| Compound | Symmetry | Case | Functional | Remark | Volume [Å³ per atom] | expt. |
|---|---|---|---|---|---|---|
| NaSbO₂ | P4mm, no. 99 | (110)-plane biaxial strain: -1% | PBEsol | doubtful | 14.6 | - |
| WTeMo₂O₁₂ | Cm, no. 8 | - | PET-MAD-S 1.6 (machine-learned potential) | - | 13.9 | - |
| half-Heusler CoZrAs | - | - | r²SCAN | - | 16.3 | - |
| YPtSb | F-43m | - | PBE | - | 24.1 | volume 23.05 Å³/atom (diffraction) |
| 4H-SiC | - | ε_[0001] = +3%, uniaxial | EDIP (force field) | - | 10.6 | unstrained SiC (R3m): volume 10.35 Å³/atom (diffraction) |
| HfMgO₃ | C2/m, no. 12 | - | SevenNet-0 (machine-learned potential) | - | 13.2 | - |
| W₄TaGeSi₉ | I4mm, no. 107 | (001)-plane biaxial strain: +1% | PBE | - | 14.3 | - |
| Al₂Eu₃As₄ | C2/c, no. 15 | - | PBE+U | - | 26.8 | - |
| FeBiO₃ | R3c, no. 161 | (0001)-plane biaxial strain: -1% | PET-OMat-S (machine-learned potential) | not the ground state | 12.8 | unstrained FeBiO3 (R3c): volume 12.47 Å³/atom (295 K, diffraction) |
| CoPtCu | I4mm | - | PBE | - | 13.0 | - |
| MoReTe4 | P-6m2 | - | LDA | - | 24.3 | - |
| Au₂PtPd | P6̄m2, no. 187 | - | r²SCAN | - | 16.3 | - |
| ordered Mg₀.₅Zn₀.₅O | P3m1, no. 156 | - | PBEsol+D3 | - | 11.8 | - |
| Al₃P₂As | P3m1, no. 156 | - | PBEsol | - | 21.2 | - |
| CdI2-type HfSe₂ | - | - | rev-vdW-DF2 | - | 25.3 | - |
| In₂Sb₂SeSTe₄ | Imm2, no. 44 | - | PBEsol | - | 27.8 | - |
| rock-salt LiI | - | P = 4 GPa | PET-OMat-S (machine-learned potential) | - | 23.5 | LiI (Fm-3m) at ambient pressure: volume 27.00 Å³/atom (diffraction) |
| Ni₂FeMn | Pmmm, no. 47 | ε_[001] = -3.6%, uniaxial | PBE | - | 11.6 | - |
| Sr₃NAs | Pnma, no. 62 | - | PET-OMat-S (machine-learned potential) | - | 26.9 | - |
| ordered PtS₀.₅Se₁.₅ | P2/m, no. 10 | - | r2SCAN+D3(BJ) | - | 20.6 | - |
| ordered Ge₀.₁₂₅Si₀.₈₇₅ | Pm, no. 6 | - | LDA | - | 19.8 | - |
| FeRuV₂ | P4/mmm, no. 123 | - | PBEsol | - | 12.4 | - |
| O1-NiO2 | P-3m1 | - | PET-OMAD-S+D3(BJ) (machine-learned potential) | - | 9.7 | - |
| Cd₃SnS₄ | Cmmm, no. 65 | - | PBEsol | - | 20.7 | - |
| ordered GaAs₀.₈Sb₀.₂ | R3m, no. 160 | - | PBE | - | 25.0 | - |
| ordered Si₁.₅Ge₀.₅C | P6₃mc, no. 186 | - | PET-OMat-S (machine-learned potential) | - | 13.2 | - |
| HgCdAsI | R3m, no. 160 | (112̄0)-plane biaxial strain: +1.5% | PBEsol | - | 34.1 | - |
| TaGe₂Sb | R3m, no. 160 | - | r²SCAN | - | 20.8 | - |
| SiSn | P63mc | at 2 GPa | r²SCAN | - | 26.4 | - |
| trigonal Te | P3121 | - | PET-OMat-S (machine-learned potential) | doubtful: it relaxed to a cell whose proportions differ from the given one's by over 8% | 35.2 | volume 33.94 Å³/atom (diffraction) |
| ordered MoSe₁.₅Te₀.₅ | P3m1, no. 156 | (0001)-plane biaxial strain: +2.4% | PBE+D3(BJ) | - | 21.6 | - |
| VNbTa | Imma, no. 74 | (001)-plane biaxial strain: -0.75% | PBE | - | 16.8 | - |